Computed values

| Formula | Space group | Case | experiment | Theory | Result |
|---|---|---|---|---|---|
| tetragonal GeS2 | No. 122 | - | GeS2 (phase not stated): band gap 3.4 eV | HSE06 | calculated band gap 3.8 eV |
| monoclinic mercury molybdenum oxide (HgMoO4) | No. 15 | - | volume 13.58 Å³/atom (diffraction) | HSE06 | volume 14 Å³/atom |
| rhombohedral strontium yttrium molybdenum fluoride (SrY7Mo8F48) | No. 148 | - | - | r2SCAN | density 3.40 g/cm³; energy above competing phases 57 meV/atom; cohesive energy 5.29 eV/atom; states at Fermi level 0.31 per eV per atom |
| orthorhombic Cd2ISb | No. 33 | - | - | HSE06 | calculated band gap 1.5 eV |
| orthorhombic Cs-Au-Pb compound Cs3AuPb4 | No. 59 | - | - | r2SCAN | energy of the cheapest swap of two unlike atoms 1.26 eV |
| BiSb7Te12 | C2/m | Pt on Sb's site | - | r2SCAN+rVV10, against HSE06's band edges | defect's donor level, below the conduction-band bottom 0.26 eV; defect's acceptor level, above the valence-band top 0.23 eV; defect's deepest level, from the nearer band edge 0.23 eV |
| triclinic gallium tin osmium fluoride (Ga7Sn8OsF40) | No. 2 | - | - | r2SCAN | density 5.06 g/cm³; energy above competing phases 80 meV/atom; cohesive energy 4.17 eV/atom |
| tetragonal potassium sodium oxide (KNaO) | No. 129 | - | - | r2SCAN+rVV10 | volume 16 Å³/atom |
| ilmenite-type GeMgO3 | - | - | density 4.97 g/cm³ (ilmenite) | r2SCAN+U | density 4.96 g/cm³; energy above competing phases 9 meV/atom |
| monoclinic Be2Ge2P3Sb | No. 5 | - | - | r2SCAN | bulk modulus 80 GPa |
| monoclinic Al2S2Se | No. 9 | - | - | r2SCAN | calculated band gap 2.8 eV |
| SrNb8O14 | Pbam | - | - | PBEsol | magnetic moment 0.0 μB/atom |
| monoclinic hafnium zirconium oxide (HfZrO4) | No. 14 | (001) surface plane | - | r2SCAN+rVV10 | surface energy 1.7 J/m2 |
| Sc2GaP | Cmcm | (131) surface | - | r2SCAN | surface energy 1.2 J/m2 |
| monoclinic barium tin oxide (Ba4Sn2O) | No. 11 | - | - | r2SCAN | magnetic moment 0.0 μB/atom |
| Pt7Sn8ReS8 | P1 | - | - | r2SCANh | largest atomic moment 1.47 μB; magnetisation 0.00 T |
| wurtzite-stannite CdCu2S4Si | - | P at an interstitial site (P_{i}) | - | r2SCAN, against HSE06's band edges | defect's donor level, below the conduction-band bottom 1.87 eV; defect's acceptor level, above the valence-band top 1.52 eV; defect's deepest level, from the nearer band edge 0.82 eV |
| orthorhombic rubidium magnesium gold sulfide (RbMgAuS2) | No. 67 | - | - | HSE06 | calculated band gap 3.1 eV |
| tetragonal CN3Ti4 | No. 139 | (001) surface plane | - | r2SCAN | adsorption energy of CO by r2SCAN -0.71 eV |
| monoclinic calcium niobium oxide (CaNbO4) | No. 14 | - | - | HSE06 | volume 12 Å³/atom |
| monoclinic zirconium telluride (ZrTe3) | No. 11 | - | - | optB88-vdW | mean surface energy of the equilibrium shape 0.35 J/m²; share of the equilibrium shape on its main form of face 44 %; flatness of the equilibrium shape 1.7; elongation of the equilibrium shape 1.91; sphericity of the equilibrium shape 0.79; formation energy of a 5 nm particle -0.619 eV per atom |
| hexagonal BBi3Zr5 | No. 193 | (10-10) surface plane | - | BEEF-vdW, on RPBE's structures | adsorption energy of H by BEEF-vdW -0.88 eV |
| tetragonal V-Ni compound VNi8 | No. 139 | - | - | r2SCAN | elongation of the equilibrium shape 1.07; flatness of the equilibrium shape 1; share of the equilibrium shape on its main form of face 53 %; mean surface energy of the equilibrium shape 2.442 J/m²; formation energy of a 5 nm particle 0.115 eV per atom; sphericity of the equilibrium shape 0.94 |
| triclinic bismuth molybdenum oxide (BiMoO4) | No. 2 | non-spin-polarized | - | r2SCAN | volume 13 Å³/atom |